Computed values

tetragonal Pd4Zr3P2As2 (I-42m) / hybrid DFT (HSE06) / theoretical band gap 0.76 eV
AgPd8Fe2, (100)-cut slab, about 13 Å thick (on the ordered crystal's own axes) / hybrid DFT (HSE06) / work function Φ 4.35 eV
Nb4Mo3Ir (Pmmm) / MS1 / density of states within about 0.4 eV of the Fermi energy 0.589 states/eV per atom
β1-UK2F6, (10-10)-oriented surface, 5.7 Å film / hybrid DFT (HSE06) / magnetic moment 0.22 μ_B/atom
cubic Bi4Si3O12 (I-43d), Re atom occupying a Bi lattice site, 1 in 8 / hybrid DFT (HSE06) / theoretical largest energy gap near the Fermi level 2.034 eV / theoretical gap between the highest occupied and lowest unoccupied levels 2.034 eV / cell spin magnetic moment 2 μ_B [experimental value: undoped Bi4Si3O12 (I-43d): optical gap = 4.35 eV (single crystal, transmission cut-off wavelength)]
L1₂-ordered AgPd3, (311)-oriented surface, 10.6 Å film / DFT (PBEsol) / work function Φ 4.94 eV
tetragonal RuTi2 (I4/mmm) / hybrid DFT (HSE06) / density of states within about 0.2 eV of the Fermi energy 0.757 states/eV per atom / avg. Fermi velocity vF 3.820 10⁵ m/s
Ra2CaSeO6 (Fm-3m), (110) surface, 11.7 Å film / DFT (PBEsol) / surface energy per unit area 1.13 J/m²
tetragonal Sn4Ir4In2Ba (I-42m), (001)-oriented surface, 9.6 Å film / sX-LDA / theoretical band gap 0.00 eV
orthorhombic InKS (Cmcm) / PET-OMAD-S (machine-learned potential) / B0 24 GPa
Mn2V3O8 (C2/m) / DFT (r2SCAN) / lattice constant a 10.55 Å / length of lattice vector b 5.814 Å / unit-cell parameter c 4.834 Å
Ni2Zr2Sb, (100)-cut slab, about 10 Å thick (on the ordered crystal's own axes), with Co for the outermost Ni / hybrid DFT (HSE06) / density of states within about 0.2 eV of the Fermi energy 0.532 states/eV per atom